In experiments on unstrained LiZnP (F-43m), the band gap is 2.04 eV (optical measurement at room temperature). half-Heusler LiZnP (+0.75% uniaxial strain along [110]) was studied in GW (G0W0@PBE), where its calculated energy band gap equals 1.75 eV.

HfZrN2O [Cm] (+3% biaxial strain in the (010) plane) was studied in mBJ, where its calculated energy band gap equals 2.54 eV.

Within DFT-PBE, tetragonal Li2PbTiO4 [I-4m2, #119] (remark: doubtful) is found to have a conduction-band effective mass of 0.83 m_0.

Within vdW-DF-C09, HfWTi2O8 [Pm] (+1% biaxial strain in the (001) plane, other dimensions held) is found to have an E(ε) − E(0) of 3.747 meV/atom and a mean in-plane stress (negative in compression) of 5.042 GPa.

trigonal TaNbC2 [P3m1, #156] (on the lattice of TaNbN2) was studied in WC, where its mean density of states in a window of roughly ±0.2 eV centred on EF equals 0.650 states/eV per atom and its average Fermi velocity equals 3.946 10⁵ m/s.

cubic CdZnIn4O8 [F-43m, #216] (at 20 GPa) was studied in optB88-vdW, where its calculated energy band gap equals 1.53 eV.

tetragonal Sb2Sr2CaCu2O8 [I4/mmm, #139] was studied in PBE+D3(BJ), where its volume per atom equals 14.1 Å^3/atom.

Ti2HfCN2 [Imm2] (+1% uniaxial strain along [100]) was studied in PET-MAD-S 1.6 (machine-learned potential), where its E(ε) − E(0) equals 1.169 meV/atom and its applied uniaxial stress (σ > 0 for tension) equals 3.625 GPa.

CaPbTi2O6 [P4mm] was studied in DFT-PBE (remark: without LO-TO splitting), where its highest phonon wavenumber at q = 0 (without LO–TO splitting) equals 851 1/cm.

Within LAK, monoclinic Re4S3Se3Te2 [Pm, #6] is found to have a calculated energy band gap of 0.00 eV.

Within vdW-DF, trigonal In2Ga2SSe3 [P3m1, #156] (-1% biaxial strain in the (0001) plane) is found to have a harmonic mean of the directional hole effective masses of 0.271 m_0.

Within DFT (LDA), trigonal In3GaSe2S2 [P3m1, #156] (+1.5% biaxial strain in the (0001) plane) is found to have a volume per atom of 25.8 Å^3/atom.

antifluorite Mg2Ge [Fm-3m, #225] (on the lattice of Mg2Si) was studied in DFT-PBEsol (remark: without LO-TO splitting), where its highest phonon wavenumber at q = 0 (without LO–TO splitting) equals 260 1/cm.

Measurements on LaTiO3 (Pm-3m) at ambient pressure find a volume of 12.05 Å³/atom (diffraction). rhombohedral LaTiO3 [R-3c, #167] (at 2 GPa) was studied in DFT-r2SCAN, where its volume per atom equals 12.1 Å^3/atom.

Experiment gives Na3Sb (P63/mmc) a volume of 29.48 Å³/atom (diffraction). Within DFT-PBEsol, hexagonal Na3Sb [P63/mmc] is found to have a volume per atom of 28.7 Å^3/atom.

Within DFT-PBEsol, monoclinic Pb6SSe3Te2 [Pm, #6] is found to have a cell length a of 7.576 Å, a unit cell dimension b of 4.370 Å, a lattice parameter c of 10.71 Å, a theoretical density of 8.279 g/cm^3, a mean NN distance of 3.049 Å and a conventional unit-cell parameter β of 90.07 degrees.

cubic NbNi4Sn [F-43m, #216] was studied in DFT-PBEsol, where its formation energy from the elements equals -0.22 eV/atom.

Within PET-OMat-S (machine-learned potential), theta-Ga2Cu is found to have an elastic stiffness constant C44 of 19.06 GPa.

Within DFT-PBE, orthorhombic NbW [Cmmm, #65] (+0.75% uniaxial strain along [010]) is found to have a frequency of the lowest Γ-point optical mode (negative values denote imaginary frequencies) of 165.7 1/cm.

trigonal W2S3Se [P3m1, #156] (+3% uniaxial strain along [11-20], other dimensions held) was studied in DFT-PBE (remark: doubtful: it includes the strain energy of another functional's geometry), where its E(ε) − E(0) equals -1.937 meV/atom.

orthorhombic Ru4Rh2CoCuAl8 [Cmmm, #65] was studied in WC (remark: doubtful: it includes the strain energy of another functional's geometry), where its formation energy from the elements equals -0.73 eV/atom.

AlBN2 [P-3m1] was studied in rVV10, where its formation energy from the elements equals -0.52 eV/atom.

Within DFT-PBEsol, monoclinic Sb3AlPAs3 [Pm, #6] is found to have a calculated energy band gap of 0.00 eV.

Within rigid-ion Morse (force field), monoclinic MgZnTi2O6 [Cm, #8] (remark: doubtful: it relaxed to a cell whose proportions differ from the given one's by over 8%; without LO-TO splitting) is found to have a highest phonon wavenumber at q = 0 (without LO–TO splitting) of 815 1/cm.